Crystal, Symmetry, Case, experiment, Theory, Remark, Atomic volume [Å3/atom]
Sn2Pb2SSe3, P3m1, -, -, SOGGA11, -, 34.6
Ir7Sn, Fm-3m, +2.4% uniaxial strain along [110], -, GFN1-xTB (tight binding), -, 15.0
Pb7SiC4, P3m1, -, -, r²SCAN+rVV10, -, 24.0
Hg2Ge2PAs3, P1, -, -, PBEsol, -, 24.4
KNiO6I, P312, -, -, r2SCAN, -, 14.3
intermetallic Pt3Cu2, R-3m, -, -, HSE06, -, 14.0
Al3BAs3Sb, Amm2, -, -, OFR2, -, 21.7
intermetallic Co7Sn, Fm-3m, -, -, r2SCAN, -, 12.1
Si2SSe3, C2/m, C2/m order with 0% unlike pairs, -, PET-MAD-S 1.6+D3(BJ) (machine-learned potential), -, 27.2
Sn6GeSi3, R3m, "biaxial ε∥ = +3%, (0001) plane", -, GFN1-xTB (tight binding), -, 30.1
Sr2AuCuP2, P-6m2, -, -, HSE06, -, 22.1
lithium strontium silver phosphide LiSr2AgP2, Amm2, -, -, PBEsol, -, 22.1
intermetallic V2WFe, Fm-3m, -, -, PBEsol, -, 12.8
Ni, Fm-3m, -, "volume 10.94 Å³/atom (293 K, diffraction)", LDA, -, 10.0
wurtzite BeO, -, -1.2% uniaxial strain parallel to [1-100], unstrained BeO (P63mc): volume 6.90 Å³/atom (diffraction), MS1, -, 6.8
intermetallic Ba2PtFeZn6, Fm-3m, -, -, r2SCAN, -, 22.3
molybdenum manganese selenide MoMn3Se4, P-43m, -, -, PBEsol, doubtful, 20.8
CaIrAl4Si2, P4/mmm, -, -, r2SCAN, -, 17.9
C4Se6, P21/c, -, -, r²SCAN+D3(BJ), doubtful: it relaxed to a cell whose proportions differ from the given one's by over 8%, 22.1
intermetallic W2Mo8AlNi, P-1, -, -, r2SCAN, -, 15.2
scandium gallium aluminum nitride Sc2GaAlN4, I-4, +3% uniaxial strain parallel to [110], -, PBEsol, -, 12.5
VPt2S2Se4, P-3m1, ISPIN = 1, -, rev-vdW-DF2, -, 19.9
ZrNbCN, Pmma, "biaxial ε∥ = -0.5%, (001) plane", -, TM, -, 11.5
magnesium cadmium zinc selenide Mg2CdZnSe4, I-42m, -, -, PET-OMat-S (machine-learned potential), -, 26.8